{"compound": "CsBe2BO3F2", "space_group": "R32", "system": "at 5 GPa", "method": "DFT (PBEsol)", "volume [Å³ per atom]": 12.1, "experiment": "CsBe2BO3F2 (R32) at ambient pressure: volume = 13.58 Å³/atom (293 K, diffraction)"}
{"compound": "bcc rubidium", "system": "+1% [001] uniaxial strain", "method": "RPBE", "volume [Å³ per atom]": 100.6, "experiment": "unstrained Rb (Im-3m): volume = 87.10 Å³/atom (5 K, diffraction)"}
{"compound": "Bi₆TeSe₅", "space_group": "P3m1, trigonal", "method": "GFN1-xTB (tight binding)", "volume [Å³ per atom]": 27.4}
{"compound": "ordered WSi₀.₅Ge₀.₅", "space_group": "Pmmm, orthorhombic", "method": "DFT (PBE)", "volume [Å³ per atom]": 15.3}
{"compound": "TiSiC₂", "space_group": "P6₃mc, hexagonal", "system": "(0001) biaxial strain, ε = +1.5%", "method": "PET-OMAD-S (machine-learned potential)", "volume [Å³ per atom]": 11.8}
{"compound": "InB₅As₆", "space_group": "Amm2, orthorhombic", "method": "rev-vdW-DF2", "volume [Å³ per atom]": 19.8}
{"compound": "4H-Ge", "space_group": "P63/mmc", "method": "GFN1-xTB (tight binding)", "volume [Å³ per atom]": 24.4, "experiment": "Ge (Fd-3m): volume = 22.63 Å³/atom (298 K, diffraction)"}
{"compound": "zirconium carbide", "space_group": "P6₃/mmc, hexagonal", "system": "at a pressure of 10 GPa", "method": "PET-OMat-S (machine-learned potential)", "volume [Å³ per atom]": 12.6, "experiment": "ZrC (Fm-3m) at ambient pressure: volume = 12.98 Å³/atom (298 K, diffraction)"}
{"compound": "HfLaNO₂", "space_group": "Pmma, orthorhombic", "system": "at a pressure of 12 GPa", "method": "DFT (r2SCAN)", "volume [Å³ per atom]": 13.2}
{"compound": "gallium phosphide", "space_group": "P6̄m2, hexagonal", "method": "GFN1-xTB (tight binding)", "volume [Å³ per atom]": 19.5, "experiment": "GaP (F-43m): volume = 20.24 Å³/atom (diffraction)"}
{"compound": "wurtzite InP", "space_group": "P63mc", "system": "at 1 GPa", "method": "GFN1-xTB (tight binding)", "volume [Å³ per atom]": 26.3, "experiment": "InP (F-43m) at ambient pressure: volume = 25.41 Å³/atom (diffraction)"}
{"compound": "PdSr", "space_group": "Cmcm, orthorhombic", "method": "DFT (PBE)", "volume [Å³ per atom]": 27.8}
{"compound": "lithium indium oxide", "space_group": "P4/mmm, tetragonal", "method": "rev-vdW-DF2", "volume [Å³ per atom]": 10.4}
{"compound": "ZrHfGe₂O₈", "space_group": "P2, monoclinic", "system": "(100) biaxial strain, ε = +0.5%", "method": "PET-MAD-S 1.6 (machine-learned potential)", "volume [Å³ per atom]": 12.2}
{"compound": "NbTiO₄", "space_group": "I4̄m2, tetragonal", "method": "DFT (PBE)", "volume [Å³ per atom]": 12.6}
{"compound": "ordered W₀.₅Mo₀.₅Se₂", "space_group": "P3̄m1, trigonal", "method": "vdW-DF2", "volume [Å³ per atom]": 23.5}